Calculated properties

trigonal Au₂In₃Ni₂Sn₃ in P3m1, (10-10) in-plane biaxial strain of +1.6% by GGA-PBE => near-Fermi-level density of states (DOS, window half-width ≈ 0.2 eV) 0.340 states/eV per atom
tetragonal barium aluminum niobate in P4/mmm by MACE-MPA-0 (machine-learned potential) => lowest q = 0 optical phonon frequency ν_opt (minus sign if imaginary) 61.00 cm-1
rhombohedral CIn₂Te in R3m, (0001) in-plane biaxial strain of +1% by GGA-PBE => strain-induced change in total energy 1.759 meV/atom, average of the two in-plane principal stresses (tension taken as positive) 1.134 GPa
tetragonal NNbO in I4₁md by RPBE => electron band mass 0.41 m_0
tetragonal AlZn₂Zr in P4/mmm by GGA-PBE => volume 16.9 Å^3/atom
tetragonal ordered CdSe₀.₄Te₀.₆ in I-4m2 by GGA-PBE => theoretical E_gap 0.43 eV; vs observed: CdSe0.4Te0.6 (alloy): band gap = 1.32 eV (minimum of gap versus composition)
orthorhombic AuF₄Sc in Cmmm, at a pressure of 1 GPa by GGA-PBEsol => volume 15.8 Å^3/atom
hexagonal AlAu₂O₄Pb in P-6m2, (0001) biaxial strain, ε∥ = +3%, ε⊥ = 0 by GGA-PBE (remark: doubtful) => strain-induced change in total energy 13.73 meV/atom
orthorhombic Mo₃ReS₈ in Imm2 by r²SCAN+D3(BJ) => largest Mo–ligand distance in the first coordination shell 2.441 Å
orthorhombic bismuth thiobromide in Pmmn by vdW-DF => volume 34.3 Å^3/atom; vs observed: BiSBr (Pnma): volume = 26.00 Å³/atom (diffraction)
tetragonal ordered Hf₀.₅Zr₀.₅N in P4/mmm, (001) biaxial strain, ε∥ = +3%, ε⊥ = 0 by GGA-PBE => lowest q = 0 optical phonon frequency ν_opt (minus sign if imaginary) 154.7 cm-1
cubic MoRu₂ in Fd-3m by GGA-PBEsol => near-Fermi-level density of states (DOS, window half-width ≈ 0.2 eV) 1.399 states/eV per atom
perovskite BiO₃Sr by r²SCAN => formation energy -2.03 eV/atom
trigonal HgS₃SeZn₃ in P3m1, uniaxial [1-100] strain of +1% by HSE => theoretical E_gap 1.96 eV
monoclinic ordered HfSi₀.₇₅Ge₀.₂₅ in P2/m by PET-MAD-S 1.6 (machine-learned potential) => formation energy -0.46 eV/atom
monoclinic Al₃CuTi₂ in Cm, (010) in-plane biaxial strain of +0.75% by EAM (force field) => strain-induced change in total energy 0.483 meV/atom, average of the two in-plane principal stresses (tension taken as positive) 0.618 GPa
trigonal ordered In₀.₂₅Ga₀.₇₅N in P3m1 by GGA-PBEsol => lattice parameter a 3.264 Å, c-axis lattice parameter 10.71 Å, D_calc 6.386 g/cc, average nearest-neighbor distance ⟨dNN⟩ 1.962 Å
hcp elemental cadmium by GGA-PBEsol => bulk elastic modulus 55 GPa; vs observed: bulk modulus = 46.7 GPa (hcp)
cubic Ga₂Zn in Fm-3m by PET-OMAD-S (machine-learned potential) => formation energy 0.03 eV/atom
orthorhombic ordered Mg₀.₅Cd₀.₅F₂ in Cmmm, (010) biaxial strain, ε∥ = +3%, ε⊥ = 0 by GGA-PBE => theoretical Eg^dir 4.106 eV
orthorhombic Co₂HfO₈W in Amm2 by PET-OMat-S (machine-learned potential) (remark: not the ground state; without LO-TO splitting) => maximum zone-center phonon frequency (no LO-TO splitting) 892 cm-1
cubic ordered Ga₀.₅Al₀.₅ in Pm-3m by LDA (remark: doubtful: it includes the strain energy of another functional's geometry) => formation energy 0.09 eV/atom
trigonal N₄NbTa₂V in P3m1 by GGA-PBE => near-Fermi-level density of states (DOS, window half-width ≈ 0.2 eV) 0.360 states/eV per atom
hexagonal Ga₂La in P6/mmm by revTPSS => volume 23.1 Å^3/atom; vs observed: volume = 23.71 Å³/atom (diffraction)